r2SCAN+U+rVV10 run on CsFeCl₄ (cesium tetrachloroferrate(III)) (space group #14) finished: largest atomic moment = 4.00 μB, magnetisation = 0.00 T, lead of parallel spins over the best other order = -115 meV per magnetic atom
DFT (PBE) run on CrLaN₂ (space group #129) finished: largest atomic moment = 1.89 μB, magnetisation = 0.00 T, size of the spin polarisation at Fermi level = 0.0 %, lead of parallel spins over the best other order = -41 meV per magnetic atom
DFT (r2SCAN) run on CdMnRhO4 (space group Imma) finished: largest atomic moment = 3.36 μB, magnetisation = 0.00 T, lead of parallel spins over the best other order = -40 meV per magnetic atom
r2SCAN+U run on MnTiWO6 (space group P42nm) finished: largest atomic moment = 4.12 μB, magnetisation = 0.00 T, lead of parallel spins over the best other order = -2 meV per magnetic atom
r2SCAN+U run on V₃Be₂F₁₃ (space group #166) (remark: the magnetic order is undecided) finished: largest atomic moment = 1.54 μB, magnetisation = 0.19 T, lead of parallel spins over the best other order = 0.0 meV per magnetic atom
DFT (r2SCAN) run on Mn₂CeSiN (space group #63) finished: largest atomic moment = 2.78 μB, magnetisation = 0.00 T, size of the spin polarisation at Fermi level = 0.0 %, lead of parallel spins over the best other order = -69 meV per magnetic atom
r2SCAN+rVV10 run on scheelite-type lithium ytterbium fluoride (remark: the magnetic order is undecided) finished: largest atomic moment = 0.97 μB, magnetisation = 0.17 T, lead of parallel spins over the best other order = 0.0 meV per magnetic atom; vs observed: ordered moment = 1.9 μB (for Yb, 0.05 K, neutron powder diffraction)
DFT (PBE) run on Ni₅EuP₃ (space group #63) finished: largest atomic moment = 6.64 μB, magnetisation = 0.00 T, size of the spin polarisation at Fermi level = 0.0 %, lead of parallel spins over the best other order = -3 meV per magnetic atom
DFT (r2SCAN) run on alpha-cesium chromium triiodide finished: largest atomic moment = 3.78 μB, magnetisation = 0.23 T, size of the spin polarisation at Fermi level = 100 %, lead of parallel spins over the best other order = 10 meV per magnetic atom; vs observed: CsCrI3 (β, Pbcn): ordered moment = 3.16 μB (for Cr, 1.2 K, neutron diffraction)
r2SCAN+U run on Li3Ni3MnO8 (space group C2/m) finished: largest atomic moment = 2.56 μB, magnetisation = 0.35 T, lead of parallel spins over the best other order = -22 meV per magnetic atom
r2SCAN+U+rVV10 run on CsMnI₃ (cesium manganese iodide) (space group #194) finished: largest atomic moment = 4.60 μB, magnetisation = 0.00 T, lead of parallel spins over the best other order = -23 meV per magnetic atom; vs observed: ordered moment = 3.7 μB (powder, for Mn, neutron diffraction)
r2SCAN+rVV10 run on BaCuO₂ (barium cuprate) (space group #63) finished: largest atomic moment = 0.56 μB, magnetisation = 0.00 T, lead of parallel spins over the best other order = -6.1 meV per magnetic atom
DFT (r2SCAN) run on 2H-silver nickelate (space group #194) finished: largest atomic moment = 0.98 μB, magnetisation = 0.26 T, size of the spin polarisation at Fermi level = 100 %, lead of parallel spins over the best other order = 14 meV per magnetic atom; vs observed: AgNiO2 (2H delafossite, charge-ordered tripled cell, P6322): ordered moment = 1.552 μB (for Ni, 4 K, neutron powder diffraction)
DFT (r2SCAN) run on BaPbV2O6 (space group I4mm) finished: largest atomic moment = 0.69 μB, magnetisation = 0.00 T, lead of parallel spins over the best other order = -31 meV per magnetic atom
DFT (r2SCAN) run on GdTl4SbTe2 (space group I4/mcm) finished: largest atomic moment = 7.06 μB, magnetisation = 0.00 T, size of the spin polarisation at Fermi level = 0.0 %, lead of parallel spins over the best other order = -7.9 meV per magnetic atom
DFT (r2SCAN) run on Ni₄FeLa (space group #191) finished: largest atomic moment = 2.99 μB, magnetisation = 0.57 T, size of the spin polarisation at Fermi level = 48 %, lead of parallel spins over the best other order = 43 meV per magnetic atom; vs observed: Ni4FeLa (alloy, P6/mmm): ordered moment = 2.11 μB (for Fe, 20 K, neutron powder diffraction)
DFT (r2SCAN) run on TiLaSrO₄ (space group #63) finished: largest atomic moment = 0.52 μB, magnetisation = 0.00 T, size of the spin polarisation at Fermi level = 0.0 %, lead of parallel spins over the best other order = -6 meV per magnetic atom
DFT (r2SCAN) run on InCuLa₂O₆ (space group #14) finished: largest atomic moment = 1.00 μB, magnetisation = 0.00 T, lead of parallel spins over the best other order = -24 meV per magnetic atom
r2SCAN+U run on CoCsCl₄ (space group #88) finished: largest atomic moment = 2.87 μB, magnetisation = 0.00 T, lead of parallel spins over the best other order = -4 meV per magnetic atom
hybrid DFT (HSE06) run on Co₂CsO₄ (space group #82) finished: largest atomic moment = 3.03 μB, magnetisation = 0.09 T, lead of parallel spins over the best other order = -440 meV per magnetic atom
DFT (r2SCAN) run on Mn2Rh (space group I4/mmm) finished: largest atomic moment = 3.82 μB, magnetisation = 0.00 T, size of the spin polarisation at Fermi level = 0.0 %, lead of parallel spins over the best other order = -381 meV per magnetic atom
r2SCAN+U run on Pt2CrO6 (space group P21/c) finished: largest atomic moment = 2.08 μB, magnetisation = 0.25 T, size of the spin polarisation at Fermi level = 99 %, lead of parallel spins over the best other order = 10 meV per magnetic atom
DFT (r2SCAN) run on Cr4OS5 (space group C2) finished: largest atomic moment = 2.49 μB, magnetisation = 0.00 T, lead of parallel spins over the best other order = -25 meV per magnetic atom
hybrid DFT (HSE06) run on VScBO₄ (space group #62) finished: largest atomic moment = 2.14 μB, magnetisation = 0.00 T, lead of parallel spins over the best other order = -138 meV per magnetic atom